Relaxed structures from a DFT study of Rh on Hf's site in HfZrO4 (Cmmm)

They can include metastable forms and reference structures, such as a clean host or a free molecule. Learned potentials proposed many of the starting structures, and made any amorphous part.

A periodic cell (Hf23O96RhZr24, charge +2, atomic moments summing to 2.8 μB), relaxed in r2SCAN:
144
Lattice="-13.71 0 0 -6.855 -6.8707 9.7154 -6.855 6.8707 9.7154" pbc="T T T"
O -11.73 0 0
O -8.961 0 0
Hf -6.855 0 0
O -4.749 0 0
O -1.98 0 0
Rh 0 0 0
Zr -10.271 0 1.636
Zr -3.438 0 1.636
O -15.771 -0.001 3.217
O -11.649 0 3.216
O -8.944 0 3.233
Hf -6.855 0 3.226
O -4.765 0.001 3.233
Hf -13.709 -0.001 3.266
O -13.709 -1.31 4.828
O -13.71 1.31 4.827
Zr -13.71 -3.436 4.857
Zr -6.855 -3.435 4.859
O -10.275 -2.111 4.86
O -3.436 -2.111 4.86
O -6.855 -1.326 4.857
Zr -17.133 0 4.87
Zr -10.287 0 4.87
O -6.855 1.326 4.858
O -10.274 2.111 4.86
O -3.435 2.111 4.86
Zr -13.71 3.435 4.857
Zr -6.855 3.435 4.859
O -8.193 -3.473 6.495
O -5.517 -3.474 6.495
Hf -17.134 -3.437 6.477
O -15.054 -3.429 6.471
O -12.366 -3.429 6.471
Hf -10.286 -3.437 6.477
O -15.788 0 6.474
Hf -13.71 0 6.491
O -11.632 0 6.473
O -8.936 -0.001 6.471
Hf -6.855 0 6.451
O -4.774 0 6.471
Hf -17.134 3.437 6.478
O -15.054 3.429 6.471
O -12.366 3.428 6.471
Hf -10.286 3.437 6.478
O -8.193 3.474 6.495
O -5.517 3.474 6.495
O -13.71 -5.551 8.098
O -17.139 -4.763 8.101
O -10.281 -4.763 8.101
Zr -13.71 -3.433 8.097
Zr -6.855 -3.38 8.106
O -17.142 -2.113 8.093
O -10.278 -2.113 8.093
O -13.71 -1.32 8.091
O -6.855 -1.319 8.094
Zr -17.135 0 8.1
Zr -10.285 0 8.1
O -13.71 1.32 8.091
O -6.855 1.319 8.094
O -17.142 2.113 8.092
O -10.278 2.113 8.092
Zr -13.71 3.433 8.097
Zr -6.855 3.38 8.107
O -17.139 4.763 8.101
O -10.282 4.763 8.101
O -13.71 5.551 8.098
O -6.854 5.601 8.25
O -6.855 -5.6 8.25
O -19.221 -3.424 9.716
Hf -17.13 -3.432 9.715
O -15.054 -3.429 9.715
O -12.366 -3.43 9.716
Hf -10.291 -3.432 9.715
O -8.199 -3.424 9.715
O -18.49 0 9.715
O -15.791 0 9.716
Hf -13.71 0 9.715
O -11.629 0 9.715
O -8.93 0 9.716
Hf -6.855 0 9.715
O -19.221 3.424 9.716
Hf -17.129 3.432 9.716
O -15.054 3.43 9.715
O -12.366 3.429 9.716
Hf -10.29 3.432 9.715
O -8.199 3.424 9.715
O -20.565 -5.601 11.181
O -20.565 5.6 11.181
O -13.71 -5.551 11.333
O -17.138 -4.763 11.329
O -10.281 -4.763 11.329
Zr -20.565 -3.379 11.324
Zr -13.71 -3.433 11.334
O -17.142 -2.113 11.338
O -10.278 -2.113 11.338
O -20.565 -1.319 11.337
O -13.71 -1.32 11.34
Zr -17.135 0 11.33
Zr -10.285 0 11.331
O -20.565 1.319 11.336
O -13.71 1.32 11.34
O -17.142 2.113 11.338
O -10.278 2.113 11.338
Zr -20.565 3.381 11.325
Zr -13.71 3.433 11.334
O -17.139 4.763 11.33
O -10.281 4.763 11.329
O -13.71 5.551 11.333
O -21.903 -3.473 12.936
O -19.227 -3.474 12.936
Hf -13.71 0 12.94
O -21.903 3.474 12.936
O -19.227 3.473 12.936
Hf -17.134 -3.437 12.953
O -15.054 -3.428 12.96
O -12.366 -3.429 12.96
Hf -10.286 -3.437 12.953
O -22.646 0 12.96
Hf -20.565 0.001 12.98
O -18.484 0.001 12.959
O -15.788 0 12.957
O -11.632 0 12.957
Hf -17.134 3.437 12.954
O -15.054 3.429 12.96
O -12.366 3.429 12.96
Hf -10.286 3.437 12.953
O -23.985 -2.111 14.57
O -17.146 -2.111 14.57
O -20.565 -1.326 14.573
O -13.71 -1.31 14.603
Zr -17.133 0 14.561
Zr -10.287 0 14.561
O -20.565 1.326 14.574
O -13.711 1.31 14.603
O -23.984 2.111 14.571
O -17.145 2.111 14.571
O -22.655 -0.001 16.198
Hf -20.565 0 16.204
O -18.476 0 16.198
O -15.771 0 16.215
Hf -13.711 0.001 16.165
O -11.649 0.001 16.214
Zr -23.981 0 17.795
Zr -17.149 0 17.795

A periodic cell (Hf23O96RhZr24, charge -5), relaxed in r2SCAN with forces of up to 0.11 eV/Å left:
144
Lattice="-13.71 0 0 -6.855 -6.8707 9.7154 -6.855 6.8707 9.7154" pbc="T T T"
O -2.159 -0.059 0.215
Zr -10.364 0.005 1.551
Zr -3.546 -0.01 1.6
Hf -13.751 0.012 3.125
O -15.836 0.019 3.242
O -8.954 0.012 3.235
O -11.635 0.018 3.253
Hf -6.902 0.016 3.256
O -4.822 0.008 3.309
Zr -13.724 -3.404 4.839
O -17.088 -2.111 4.826
O -10.296 -2.105 4.842
O -6.916 -1.331 4.828
Zr -17.122 0.008 4.84
Zr -10.295 0.017 4.818
O -13.727 -1.325 4.89
O -13.721 1.348 4.887
O -6.886 1.304 4.855
O -17.102 2.111 4.851
O -10.309 2.122 4.856
O -5.486 -3.252 6.402
Hf -13.712 0.015 6.445
O -8.229 3.321 6.442
O -5.474 3.275 6.419
O -8.224 -3.476 6.46
Hf -17.162 -3.398 6.471
O -15.061 -3.417 6.471
O -12.378 -3.419 6.466
Hf -10.298 -3.414 6.469
O -15.796 0.01 6.491
O -11.634 0.013 6.475
O -8.952 0 6.47
Hf -6.861 -0.048 6.492
O -4.775 -0.014 6.471
O -15.055 3.442 6.477
Hf -17.149 3.458 6.47
O -12.361 3.456 6.482
Hf -10.271 3.473 6.479
O -6.742 5.287 7.736
O -6.04 -5.394 7.765
O -13.716 -5.527 8.097
O -17.083 -4.714 8.082
O -10.369 -4.705 8.087
Zr -6.886 -3.597 8.114
Zr -13.721 -3.428 8.089
O -17.114 -2.088 8.1
O -10.309 -2.085 8.076
O -6.877 -1.353 8.083
O -13.715 -1.314 8.096
Zr -17.159 0.02 8.091
Zr -10.276 0.024 8.08
O -13.711 1.336 8.103
O -6.855 1.253 8.091
O -17.116 2.123 8.101
O -10.309 2.133 8.102
Zr -13.713 3.448 8.084
Zr -6.848 3.414 8.098
O -17.146 4.76 8.08
O -10.209 4.783 8.087
O -13.718 5.547 8.09
Rh -7.492 -6.049 9.004
O -19.198 -3.359 9.728
Hf -17.153 -3.421 9.711
O -15.056 -3.419 9.721
O -12.378 -3.397 9.714
Hf -10.274 -3.407 9.715
Hf -6.863 -0.071 9.706
O -18.479 -0.01 9.714
O -15.791 0.008 9.704
Hf -13.713 0.004 9.718
O -11.636 0.004 9.701
O -8.955 -0.006 9.714
O -19.202 3.394 9.716
O -8.21 3.422 9.715
Hf -17.145 3.478 9.704
O -15.055 3.45 9.714
O -12.361 3.456 9.704
Hf -10.271 3.487 9.706
O -18.424 6.82 9.734
O -8.252 -3.216 9.77
O -13.706 -5.54 11.323
O -17.154 -4.739 11.325
O -10.307 -4.74 11.32
Zr -20.573 -3.478 11.305
Zr -13.708 -3.428 11.34
O -17.107 -2.099 11.337
O -10.343 -2.098 11.349
O -13.712 -1.316 11.333
Zr -17.121 0.01 11.346
Zr -10.306 0.007 11.342
O -20.573 1.294 11.312
O -13.706 1.333 11.321
O -17.119 2.119 11.314
O -10.298 2.114 11.309
Zr -13.708 3.441 11.339
Zr -20.558 3.468 11.319
O -13.702 5.551 11.328
O -20.545 -1.31 11.367
O -17.143 4.75 11.35
O -10.336 4.736 11.366
O -20.562 -5.43 11.504
O -20.553 5.387 11.602
O -15.064 -3.459 12.943
Hf -17.149 -3.436 12.95
Hf -10.278 -3.449 12.948
O -22.641 0.004 12.917
Hf -20.566 0.027 12.926
O -18.491 0.016 12.916
O -15.798 0.025 12.944
Hf -17.142 3.422 12.949
O -15.059 3.439 12.937
O -12.365 3.431 12.95
O -12.365 -3.463 12.954
O -21.926 -3.377 12.967
O -19.208 -3.373 12.97
Hf -13.715 0.002 13.005
O -11.623 0.02 12.952
O -21.935 3.331 12.967
O -19.201 3.341 12.98
Hf -10.279 3.404 12.955
Zr -20.567 -3.432 14.55
O -13.721 -1.36 14.51
O -13.693 1.342 14.547
Zr -13.713 -3.419 14.592
O -23.966 -2.13 14.55
O -17.152 -2.115 14.559
O -20.559 -1.308 14.581
Zr -23.935 -0.01 14.598
Zr -17.211 0.009 14.606
O -20.563 1.332 14.586
O -17.139 2.124 14.577
O -10.313 2.112 14.598
Zr -13.7 3.418 14.592
O -15.784 -0.066 16.022
O -11.58 -0.178 16.071
O -22.635 0.022 16.204
Hf -20.548 0.017 16.192
O -18.469 0.029 16.212
Hf -13.716 0.022 16.32
Zr -24.188 0.058 17.823
Zr -16.85 0.094 17.85
O -22.652 0.012 19.401
Hf -20.582 0.004 19.413
O -18.503 0.009 19.387

A periodic cell (Hf23O96RhZr24, charge -4, atomic moments summing to 1 μB), relaxed in r2SCAN:
144
Lattice="-13.71 0 0 -6.855 -6.8707 9.7154 -6.855 6.8707 9.7154" pbc="T T T"
O -2.194 -0.15 0.228
Zr -10.381 0.004 1.56
Zr -3.576 -0.023 1.617
Hf -13.761 0.013 3.132
O -15.847 0.022 3.244
O -8.956 0.013 3.238
O -11.642 0.014 3.264
Hf -6.91 0.011 3.256
O -4.835 -0.002 3.328
Zr -13.714 -3.414 4.839
O -17.085 -2.114 4.827
O -6.927 -1.317 4.844
Zr -17.122 0.001 4.848
Zr -10.296 0.006 4.823
Zr -6.847 -3.432 4.863
O -10.281 -2.114 4.857
O -13.727 -1.332 4.895
O -13.725 1.347 4.896
O -6.877 1.324 4.862
O -17.128 2.114 4.863
O -10.293 2.118 4.856
O -5.482 -3.231 6.4
Hf -13.712 0.007 6.445
O -8.214 3.387 6.448
O -8.205 -3.49 6.477
Hf -17.15 -3.4 6.47
O -15.057 -3.426 6.473
O -12.364 -3.438 6.478
Hf -10.285 -3.436 6.475
O -15.796 0.005 6.494
O -11.633 0.005 6.478
O -8.947 0.005 6.477
Hf -6.86 -0.017 6.503
O -4.777 -0.007 6.481
O -15.058 3.448 6.479
O -5.496 3.39 6.451
Hf -17.144 3.463 6.472
O -12.361 3.452 6.485
Hf -10.277 3.452 6.477
O -6.14 -5.38 7.713
O -6.846 5.464 7.905
O -13.722 -5.533 8.094
O -17.106 -4.723 8.075
O -10.316 -4.737 8.098
Zr -6.834 -3.54 8.095
Zr -13.72 -3.433 8.084
O -17.114 -2.093 8.105
O -10.29 -2.103 8.086
O -13.712 -1.323 8.096
O -6.862 -1.336 8.091
Zr -17.153 0.018 8.096
Zr -10.278 0.012 8.083
O -13.711 1.334 8.099
O -6.861 1.304 8.089
O -17.126 2.124 8.093
O -10.301 2.123 8.101
Zr -13.716 3.445 8.09
Zr -6.86 3.503 8.098
O -17.132 4.758 8.091
O -10.228 4.764 8.085
O -13.722 5.546 8.093
Rh -7.496 -6.196 9.015
O -19.199 -3.38 9.723
Hf -17.14 -3.431 9.712
O -15.054 -3.434 9.718
O -12.371 -3.419 9.71
Hf -10.287 -3.426 9.716
O -8.224 -3.415 9.72
O -18.479 0 9.715
O -15.786 0.009 9.704
Hf -13.71 0.004 9.701
O -11.634 -0.006 9.704
O -8.946 -0.006 9.706
Hf -6.857 -0.016 9.707
O -19.209 3.416 9.704
O -15.056 3.448 9.718
O -12.363 3.45 9.703
O -8.211 3.43 9.718
Hf -17.145 3.464 9.708
Hf -10.275 3.469 9.714
O -18.422 6.851 9.716
O -13.704 -5.541 11.331
O -10.316 -4.754 11.325
O -17.151 -4.74 11.334
Zr -20.558 -3.472 11.326
Zr -13.706 -3.433 11.334
O -17.111 -2.105 11.332
O -10.297 -2.112 11.336
O -20.572 -1.309 11.338
O -13.711 -1.324 11.318
Zr -17.115 0.007 11.34
Zr -10.295 -0.001 11.333
O -20.565 1.301 11.323
O -13.704 1.333 11.313
O -17.122 2.116 11.321
O -10.29 2.103 11.311
Zr -13.705 3.442 11.336
Zr -20.557 3.477 11.324
O -17.149 4.749 11.347
O -13.7 5.554 11.336
O -10.361 4.721 11.374
O -20.565 -5.425 11.512
O -20.55 5.397 11.597
Hf -10.271 -3.455 12.95
O -15.058 -3.444 12.943
O -12.36 -3.447 12.947
O -22.637 0.002 12.919
Hf -20.564 0.013 12.924
O -18.491 -0.001 12.911
O -15.794 0.012 12.943
O -11.619 0.005 12.939
O -15.058 3.447 12.935
O -21.922 -3.381 12.972
O -19.205 -3.371 12.977
Hf -17.143 -3.433 12.952
Hf -13.71 0.001 12.963
O -21.93 3.334 12.974
O -19.198 3.351 12.984
Hf -17.141 3.426 12.951
O -12.366 3.431 12.952
Hf -10.276 3.398 12.957
O -23.96 -2.131 14.545
O -13.705 -1.34 14.515
O -13.688 1.347 14.512
Zr -20.566 -3.436 14.563
Zr -13.708 -3.427 14.577
O -17.151 -2.118 14.565
O -20.553 -1.313 14.577
Zr -23.936 -0.014 14.592
Zr -17.209 0.002 14.598
O -20.552 1.32 14.579
O -17.137 2.118 14.575
O -10.32 2.106 14.602
O -15.782 -0.043 16.031
O -11.584 -0.19 16.083
O -22.627 0.016 16.19
Hf -20.544 0.009 16.189
O -18.465 0.014 16.22
Hf -13.704 0.022 16.215
Zr -24.144 0.037 17.824
Zr -16.891 0.037 17.855
O -22.653 0.009 19.412
Hf -20.588 0.004 19.415
O -18.515 0.008 19.383

A periodic cell (Hf23O96RhZr24, charge -2, atomic moments summing to 1 μB), relaxed in r2SCAN with forces of up to 0.11 eV/Å left:
144
Lattice="-13.71 0 0 -6.855 -6.8707 9.7154 -6.855 6.8707 9.7154" pbc="T T T"
O -11.608 0 0.001
O -8.94 0 0
Hf -6.855 0 0
O -4.77 0 0
O -2.102 0 -0.001
Rh 0 0 0
Zr -10.331 0.002 1.598
Zr -3.377 0.002 1.597
O -15.797 -0.022 3.249
Hf -13.71 0.006 3.178
O -11.623 -0.022 3.248
O -8.936 -0.004 3.233
Hf -6.855 -0.006 3.239
O -4.773 -0.004 3.233
Zr -10.272 -0.001 4.841
Zr -3.438 -0.001 4.841
O -6.855 1.305 4.849
O -17.117 2.11 4.846
O -10.303 2.11 4.846
Zr -13.71 -3.42 4.852
O -10.281 -2.116 4.858
O -3.43 -2.116 4.858
O -13.71 -1.326 4.874
O -6.855 -1.335 4.851
O -13.71 1.336 4.872
Zr -6.855 3.43 4.867
Hf -17.139 -3.438 6.479
O -15.057 -3.434 6.48
O -12.363 -3.434 6.48
Hf -10.28 -3.438 6.479
O -8.205 -3.433 6.475
O -5.505 -3.433 6.475
O -15.796 0 6.476
Hf -13.71 0.006 6.452
O -11.625 0 6.476
O -8.94 -0.008 6.478
Hf -6.855 -0.017 6.489
O -4.77 -0.008 6.477
Hf -17.141 3.424 6.475
O -15.055 3.441 6.481
O -12.365 3.441 6.481
Hf -10.279 3.424 6.475
O -8.217 3.353 6.453
O -5.493 3.353 6.453
O -6.854 5.402 7.865
O -13.71 -5.541 8.104
O -6.855 -5.529 8.066
O -17.137 -4.752 8.097
O -10.283 -4.752 8.097
Zr -6.855 -3.489 8.113
Zr -13.71 -3.432 8.097
O -17.132 -2.113 8.098
O -10.289 -2.112 8.098
O -13.71 -1.32 8.096
O -6.855 -1.336 8.099
Zr -17.137 -0.003 8.095
Zr -10.283 -0.003 8.095
O -13.71 1.323 8.098
O -6.855 1.293 8.088
O -17.125 2.106 8.1
O -10.295 2.106 8.1
Zr -13.71 3.436 8.094
Zr -6.855 3.437 8.091
O -17.147 4.749 8.087
O -10.274 4.749 8.087
O -13.71 5.548 8.099
O -19.212 -3.415 9.72
Hf -17.142 -3.44 9.718
O -15.057 -3.434 9.715
O -12.363 -3.435 9.716
Hf -10.278 -3.44 9.718
O -8.208 -3.414 9.719
O -18.479 0 9.716
O -15.789 0 9.715
Hf -13.71 0 9.715
O -11.631 0 9.716
O -8.941 0 9.715
Hf -6.855 0 9.715
O -19.212 3.414 9.712
Hf -17.142 3.44 9.713
O -15.057 3.434 9.715
O -12.363 3.434 9.715
Hf -10.278 3.44 9.713
O -8.208 3.414 9.711
O -13.71 -5.548 11.332
O -17.146 -4.749 11.344
O -10.273 -4.749 11.344
Zr -20.565 -3.437 11.34
Zr -13.71 -3.437 11.336
O -17.125 -2.107 11.331
O -10.295 -2.106 11.331
O -20.565 -1.293 11.343
O -13.71 -1.323 11.333
Zr -17.137 0.002 11.336
Zr -10.283 0.003 11.336
O -20.565 1.336 11.332
O -13.71 1.32 11.335
O -17.131 2.112 11.333
O -10.289 2.112 11.333
Zr -13.71 3.431 11.334
Zr -20.565 3.489 11.318
O -17.137 4.751 11.334
O -10.283 4.752 11.334
O -13.71 5.541 11.327
O -20.566 5.529 11.365
O -20.566 -5.403 11.567
O -15.055 -3.441 12.95
O -12.365 -3.442 12.95
Hf -20.565 0.017 12.942
O -21.927 -3.353 12.978
O -19.203 -3.354 12.978
Hf -17.141 -3.425 12.956
Hf -10.279 -3.424 12.956
O -22.65 0.007 12.954
O -18.48 0.008 12.953
O -15.795 -0.001 12.955
Hf -13.71 -0.006 12.979
O -11.624 0 12.955
O -21.915 3.433 12.956
O -19.215 3.433 12.956
Hf -17.14 3.437 12.952
O -15.057 3.434 12.951
O -12.363 3.434 12.951
Hf -10.281 3.437 12.952
Zr -20.565 -3.431 14.564
O -17.117 -2.111 14.585
O -10.303 -2.11 14.585
O -20.565 -1.305 14.582
O -13.71 -1.337 14.559
Zr -23.982 0.001 14.59
Zr -17.148 0.001 14.589
O -20.565 1.335 14.58
O -13.71 1.326 14.557
O -23.991 2.116 14.573
O -17.139 2.116 14.573
Zr -13.71 3.419 14.579
O -22.647 0.003 16.198
Hf -20.565 0.006 16.192
O -18.484 0.004 16.198
O -15.797 0.021 16.182
O -11.623 0.022 16.182
Hf -13.71 -0.007 16.253
Zr -24.043 -0.002 17.833
Zr -17.089 -0.002 17.834

A periodic cell (Hf11O48RhZr12, charge -5), relaxed in r2SCAN with forces of up to 0.33 eV/Å left:
72
Lattice="6.855 -6.8707 0 -6.855 -6.8707 0 0 0 -9.7154" pbc="T T T"
Hf 3.565 -3.764 -9.704
O 4.439 -5.763 -9.574
O -3.364 -9.047 -8.169
Zr -3.464 -6.921 -8.176
Zr 3.526 -6.858 -8.158
Zr 0.075 -10.37 -8.118
O 3.453 -9.013 -8.07
O 0.005 -8.199 -8.103
O 0.048 -5.58 -8.104
O -3.418 -4.762 -8.138
Zr 0.12 -3.423 -8.103
O 3.151 -4.735 -7.895
O -0.02 -1.475 -7.925
O 0.06 -12.288 -7.845
Hf 0.014 -0.033 -6.56
Hf -3.416 -10.241 -6.478
O -1.345 -10.25 -6.495
O 1.391 -10.229 -6.455
O -4.734 -6.935 -6.492
O -2.058 -6.876 -6.484
Hf 0.021 -6.894 -6.501
O 2.087 -6.931 -6.507
O 4.785 -6.851 -6.49
O -1.331 -3.562 -6.499
Hf -3.399 -3.462 -6.516
O 1.355 -3.395 -6.402
O 0.049 -12.427 -4.866
Zr -0.005 -10.386 -4.881
O 3.546 -9.009 -4.894
O -3.428 -8.945 -4.862
O -0.015 -8.209 -4.889
Zr -3.402 -6.86 -4.869
Zr 3.395 -6.855 -4.886
O 0.04 -5.558 -4.878
O -3.456 -4.78 -4.886
O 3.468 -4.732 -4.874
Zr -0.037 -3.396 -4.865
O -0.016 -1.349 -4.854
O 4.786 -6.841 -3.385
O -1.331 -10.233 -3.263
O 1.389 -10.213 -3.341
O -4.745 -6.945 -3.263
O -2.055 -6.879 -3.266
Hf 0.036 -6.906 -3.275
O 2.091 -6.94 -3.308
Hf -3.408 -3.455 -3.261
O 1.369 -3.438 -3.301
Hf -3.397 -10.24 -3.245
Hf 6.816 -6.891 -3.151
O -1.337 -3.534 -3.23
O 0.155 -12.238 -1.929
O 3.31 -4.758 -1.808
O 0.031 -1.488 -1.759
O 3.341 -9.034 -1.717
O 0.031 -8.186 -1.655
O 0.061 -5.589 -1.654
Zr 0.111 -10.326 -1.636
O -3.376 -9.048 -1.573
Zr -3.488 -6.926 -1.583
Zr 3.576 -6.867 -1.584
O -3.411 -4.766 -1.634
Zr 0.113 -3.478 -1.63
Rh 5.626 -7.358 -0.357
O 1.425 -10.266 -0.003
O -1.269 -10.248 -0.032
O 2.086 -6.976 -0.011
O -4.657 -6.894 -0.013
O -2.025 -6.876 -0.024
Hf 0.04 -6.9 -0.011
O -1.275 -3.558 -0.003
O 1.431 -3.541 -0.021
Hf -3.317 -3.353 -0.037

A periodic cell (Hf23O96RhZr24, charge -5), relaxed in r2SCAN:
144
Lattice="-13.71 0 0 -6.855 -6.8707 9.7154 -6.855 6.8707 9.7154" pbc="T T T"
O -11.519 0.005 0.006
Zr -10.332 0 1.569
Zr -3.345 0.025 1.573
Hf -13.699 -0.011 3.13
O -8.905 0.011 3.243
Hf -6.834 -0.009 3.244
O -15.778 0.028 3.263
O -11.604 -0.015 3.255
O -4.766 -0.047 3.267
O -17.061 -2.115 4.841
O -10.276 -2.092 4.801
O -6.853 -1.32 4.846
Zr -10.25 0.005 4.819
Zr -3.419 0.01 4.817
O -6.837 1.326 4.847
O -10.281 2.101 4.826
Zr -13.725 3.406 4.841
Zr -13.714 -3.428 4.857
O -13.714 -1.341 4.882
O -13.696 1.325 4.896
O -17.107 2.125 4.866
O -5.455 -3.292 6.428
Hf -13.692 -0.017 6.448
O -15.032 -3.455 6.499
Hf -17.113 -3.408 6.468
O -12.36 -3.367 6.45
Hf -10.26 -3.35 6.481
O -8.192 -3.348 6.457
O -15.773 -0.005 6.49
O -11.606 -0.029 6.476
O -8.921 -0.014 6.478
Hf -6.836 -0.01 6.475
O -4.75 -0.003 6.474
Hf -17.131 3.419 6.484
O -15.047 3.431 6.497
O -12.368 3.396 6.456
Hf -10.286 3.392 6.488
O -8.214 3.373 6.489
O -5.494 3.37 6.46
O -6.711 -5.345 7.812
O -10.421 -4.736 7.909
O -10.389 4.711 8.017
O -6.805 5.406 7.99
O -13.667 -5.555 8.096
O -17.124 -4.736 8.082
Zr -13.636 -3.446 8.102
Zr -6.795 -3.432 8.104
O -17.091 -2.105 8.109
O -10.249 -2.144 8.148
O -13.688 -1.334 8.113
O -6.815 -1.283 8.086
Zr -17.119 -0.002 8.089
Zr -10.267 -0.049 8.104
O -13.688 1.314 8.102
O -6.827 1.296 8.084
O -17.116 2.102 8.11
O -10.281 2.09 8.113
Zr -13.667 3.425 8.094
Zr -6.823 3.417 8.106
O -17.127 4.742 8.102
O -13.711 5.526 8.093
Rh -8.112 6.386 9.419
O -15.748 -6.869 9.712
Hf -10.166 -3.763 9.737
Hf -17.087 -3.456 9.717
O -12.306 -3.492 9.708
O -19.16 -3.385 9.722
O -15.005 -3.441 9.725
O -8.153 -3.348 9.711
Hf -20.548 -0.002 9.725
O -18.46 -0.001 9.715
O -15.769 0 9.71
Hf -13.692 -0.004 9.724
O -11.62 -0.012 9.718
O -8.918 0.001 9.716
O -8.188 3.319 9.723
O -19.187 3.382 9.726
Hf -17.114 3.445 9.721
O -15.033 3.418 9.715
O -12.343 3.434 9.725
Hf -10.227 3.533 9.704
O -11.636 6.757 9.728
Hf -13.675 6.852 9.714
O -9.305 -5.753 9.842
O -13.666 -5.553 11.336
O -17.123 -4.742 11.345
Zr -20.517 -3.471 11.328
Zr -13.616 -3.447 11.341
O -17.095 -2.109 11.324
O -10.241 -2.144 11.287
O -20.544 -1.298 11.344
O -13.69 -1.337 11.325
Zr -17.11 -0.005 11.343
Zr -10.268 -0.04 11.334
O -20.551 1.295 11.349
O -13.694 1.314 11.342
O -17.105 2.102 11.327
O -10.288 2.096 11.317
Zr -13.678 3.423 11.342
Zr -20.538 3.454 11.343
O -17.123 4.742 11.337
O -13.714 5.53 11.341
O -10.294 4.73 11.392
O -20.581 5.414 11.51
O -20.511 -5.397 11.581
O -10.566 -4.719 11.561
O -15.037 -3.457 12.929
Hf -20.562 -0.011 12.946
O -18.479 -0.007 12.922
O -15.778 -0.008 12.94
O -15.039 3.432 12.948
Hf -10.266 3.396 12.935
O -21.92 -3.366 12.964
Hf -17.121 -3.415 12.96
O -19.183 -3.341 12.996
O -12.38 -3.318 13.016
Hf -10.281 -3.343 12.965
O -22.643 -0.012 12.962
Hf -13.704 -0.018 13.006
O -11.614 -0.037 12.953
O -21.912 3.339 12.973
O -19.194 3.37 12.979
Hf -17.123 3.414 12.959
O -12.35 3.427 12.959
O -13.676 1.331 14.546
Zr -13.741 -3.412 14.588
O -23.992 -2.091 14.644
O -17.09 -2.126 14.58
O -20.573 -1.331 14.58
O -13.726 -1.333 14.577
Zr -23.985 0.01 14.623
Zr -17.18 0.008 14.608
O -20.542 1.316 14.585
O -24.005 2.111 14.6
O -17.124 2.128 14.569
Zr -13.697 3.405 14.593
O -15.783 0.035 16.072
O -18.496 -0.057 16.154
O -22.628 0.014 16.189
Hf -20.548 -0.016 16.188
O -11.622 -0.03 16.18
Hf -13.754 -0.006 16.34
Zr -24.066 0.003 17.855
Zr -17 0.017 17.871

A periodic cell (Hf11O48RhZr12, charge +3), relaxed in HSE06 with forces of up to 0.13 eV/Å left:
72
Lattice="6.855 -6.8707 0 -6.855 -6.8707 0 0 0 -9.7154" pbc="T T T"
Hf -3.426 -3.437 -9.714
O 0.001 -12.494 -8.253
O 0 -1.251 -8.253
Zr 0.001 -10.252 -8.113
O -3.449 -8.962 -8.107
O 3.449 -8.96 -8.105
O 0.001 -8.19 -8.095
Zr -3.374 -6.872 -8.051
O 0.002 -5.553 -8.095
O -3.446 -4.783 -8.105
O 3.45 -4.782 -8.106
Zr 0.001 -3.49 -8.109
Zr 3.375 -6.872 -8.049
O 1.324 -10.351 -6.495
O -1.324 -10.348 -6.494
O -4.785 -6.874 -6.507
O -2.107 -6.871 -6.471
Hf 0 -6.871 -6.459
O 2.108 -6.871 -6.469
O 4.787 -6.872 -6.505
Hf -3.426 -3.437 -6.478
O -1.325 -3.395 -6.493
O 1.326 -3.394 -6.492
Hf 3.429 -3.436 -6.477
Hf 0.001 -0.003 -6.455
O 0.001 -12.439 -4.858
Zr 0.001 -10.308 -4.858
O -3.408 -8.973 -4.857
O 3.41 -8.973 -4.859
O 0.001 -8.205 -4.858
Zr -3.469 -6.871 -4.858
Zr 3.471 -6.871 -4.857
O 0.001 -5.54 -4.858
O -3.41 -4.771 -4.858
O 3.411 -4.771 -4.858
Zr 0.001 -3.439 -4.858
O 0.001 -1.307 -4.858
Hf 0.002 -6.872 -3.257
Hf 0.001 -0.003 -3.26
O -1.322 -10.351 -3.221
O 1.326 -10.348 -3.222
O -4.785 -6.872 -3.211
O -2.106 -6.871 -3.247
O 2.108 -6.871 -3.245
O 4.787 -6.873 -3.209
Hf -3.427 -3.436 -3.239
O -1.324 -3.394 -3.224
O 1.327 -3.395 -3.223
Hf 3.428 -3.437 -3.238
Zr -3.374 -6.872 -1.666
Zr 3.375 -6.872 -1.665
Zr 0.001 -10.253 -1.603
O -3.447 -8.96 -1.611
O 3.45 -8.962 -1.609
O 0.001 -8.19 -1.621
O 0 -5.553 -1.621
O -3.448 -4.782 -1.61
O 3.448 -4.784 -1.611
Zr 0.001 -3.49 -1.607
O 0.001 -12.493 -1.464
O 0.001 -1.251 -1.463
O -1.332 -10.29 -0.001
O 1.333 -10.29 0
Rh -6.854 -6.869 0
O -4.991 -6.873 -0.001
O -2.129 -6.872 -0.001
Hf 0.001 -6.871 -0.001
O 2.13 -6.872 0
O 4.993 -6.873 -0.001
O -1.329 -3.454 0
O 1.331 -3.454 -0.001
Hf 3.428 -3.437 -0.002
